Simulation summary

* SrPd2In (R-3m): r2SCAN density of states N(E) averaged over approximately E_F ± 0.2 eV 0.473 states/eV per atom, energy difference ΔE with respect to the P63/mmc phase 2.68 meV per atom
* Cr3Au5 (Cmmm), at 6 GPa: HSE06 (remark: not the ground state) density of states N(E) averaged over approximately E_F ± 0.2 eV 0.272 states/eV per atom, spin polarization P close to the Fermi level -4.52 %, largest local spin magnetic moment μ_spin 4.137 μB
* TiV4Cr (F-43m): HSEsol density of states N(E) averaged over approximately E_F ± 0.2 eV 1.100 states/eV per atom
* Mg4ZrAg5 (P4/mmm), +1% biaxial strain in the (110) plane, other dimensions held: r2SCAN density of states N(E) averaged over approximately E_F ± 0.2 eV 0.467 states/eV per atom, strain-induced change in total energy 2.037 meV per atom, direction-averaged in-plane stress σ_ip (positive for tension) 1.740 GPa
* Ni7Mg (Fm-3m), -1% biaxial strain in the (001) plane: r2SCAN density of states N(E) averaged over approximately E_F ± 0.2 eV 0.962 states/eV per atom, spin polarization P close to the Fermi level -66.53 %, largest local spin magnetic moment μ_spin 0.748 μB
* A15 V3Ge (Pm-3n): r2SCAN+D3(BJ)-ATM density of states N(E) averaged over approximately E_F ± 0.2 eV 1.411 states/eV per atom
* RbMnP (P4/nmm): PBEsol+SOC density of states N(E) averaged over approximately E_F ± 0.2 eV 0.824 states/eV per atom, largest local spin magnetic moment μ_spin 1.662 μB, largest orbital moment magnitude on any atom 0.028 μB [observed: ordered moment 3.87 μB (powder, for Mn, 12.5 K, neutron diffraction)]
* WCo4Cu (F-43m): LDA density of states N(E) averaged over approximately E_F ± 0.2 eV 1.011 states/eV per atom